Computed values

ordered SnTe$_{0.25}$Se$_{0.75}$ (#6) by r2SCAN+rVV10 → formation energy from the elements -0.41 eV/atom
Zn$_2$Sn$_2$Sb$_3$P (#5), F interstitial by r2SCAN+rVV10 → partial atomic volume of a single added F atom -0.1 Å^3, Δμ$_{tot}$ of the cell upon incorporation of a single F atom 0.00 Bohr magnetons
Ti(CO3)2 (Pa-3) by derived from HSE06, and from the study of self-trapping (r2SCAN+rVV10, with the carrier's self-interaction removed), with any spin-orbit correction → calculated band gap (including any spin-orbit correction) minus the self-trapped hole level depth 2.18 eV
double perovskite strontium yttrium tantalate by an optimally tuned hybrid with spin-orbit coupling → calculated E$_g$ 6.27 eV; vs experiment: band gap = 4.7 eV (powder, diffuse reflectance)
AgHgO$_2$ (#2), neutral O vacancy defect by r²SCAN → vacancy-induced change in total magnetic moment 0.00 Bohr magnetons
NiAuIn$_4$ (#123), (101) surface plane by RPBE (remark: relaxed again to a volume 8% larger than its try's) → E$_{ad}$ of H using RPBE -0.011 eV, RPBE-calculated adsorption energy E$_{ads}$ for CO -0.93 eV, RPBE adsorption energy of H relative to that of CO 0.92 eV
olivine-type cadmium orthogermanate by r²SCAN (remark: no self-trapped carrier was found) → self-trapping energy E$_{ST}$ for electrons 0.00 eV
Ca$_5$Pd$_6$Ge$_6$ (#229) by RPBE (remark: −1.60 eV on another face) → RPBE-calculated adsorption energy E$_{ads}$ for CO -0.82 eV
CsCl-type GdZn, (110) surface plane by r²SCAN → workfunction 3.41 eV
Zr$_2$Co$_2$Ga (#71) by r²SCAN → average energy of a set of vacancies 2.02 eV
ZnMnO$_3$ (#161), (11$\bar{2}$0) surface plane by r²SCAN → E$_{surf}$ 1.41 J/m²
Mg$_3$VIn$_8$Sn$_4$As$_{16}$ (#8) by r2SCAN+rVV10 → formation energy from the elements -0.33 eV/atom
CuCd$_2$AlTe$_4$ (#121) by r²SCAN → B$_0$ 47 GPa
ordered ZnTe$_{0.75}$S$_{0.25}$ (#25) by HSE06 → N$_v$*K* for holes (HSE06) 1.3, HSE06 hole effective mass along the lightest direction 0.17 m_e, largest eigenvalue of the HSE06 hole effective mass tensor 1.67 m_e, min[E$_{VB1}$(k) − E$_{VB2}$(k)] for the top two valence bands near the VBM (HSE06) 0.18 eV, assured valence-band Fermi surface complexity factor N$_v$*K* from HSE06 1.3, assured DOS mass m$_d$* for holes from HSE06 0.45 m_e
LiBeP (#216) by HSE06 → formation energy from the elements -0.58 eV/atom
TiB (titanium monoboride) (#62), (201) surface plane by r²SCAN → E$_{surf}$ 3.28 J/m²
NaSbP$_2$S$_6$ (#4), (100) surface plane by r2SCAN+rVV10 → E$_{surf}$ 0.27 J/m²
spinel zinc indate by G0W0@r2SCAN (with r2SCAN's spin-orbit coupling added) → calculated lowest direct energy gap at the G0W0 level including spin–orbit interaction 3.29 eV, calculated E$_g$,dir − E$_g$ (G0W0+SOC) 0.04 eV
Ta$_7$Al (#229) by r²SCAN → modulus of elasticity in shear 57 GPa, Young's modulus 156 GPa
AuScS$_2$ (#166) by r2SCAN+rVV10 → B$_0$ 74 GPa
K$_3$GeTe$_3$ (#15), (010) surface plane by the study of adsorption in HSE06+D4 (starting from r2SCAN+rVV10's structures) → ΔE$_{ads}$(CO) at the HSE06-D4 level -0.30 eV
Sr2Ca2Bi2O (I4/mmm) by HSE06 → V/N 28.8 A^3/atom
ZnNiF6 (R-3) by the study of doping limits (r2SCAN, against HSE06's band edges) → n-type doping limit below the CBM -0.28 eV, p-type Fermi level limit above E$_v$ 0.54 eV
CeZrSb (I4/mmm) by r²SCAN → site magnetic moment (max.) 1.22 Bohr magnetons, μ$_{0M}$ 0.00 T, Fermi-level spin polarization magnitude 0.00 %, E(lowest non-FM order) − E(FM) -9 meV per magnetic atom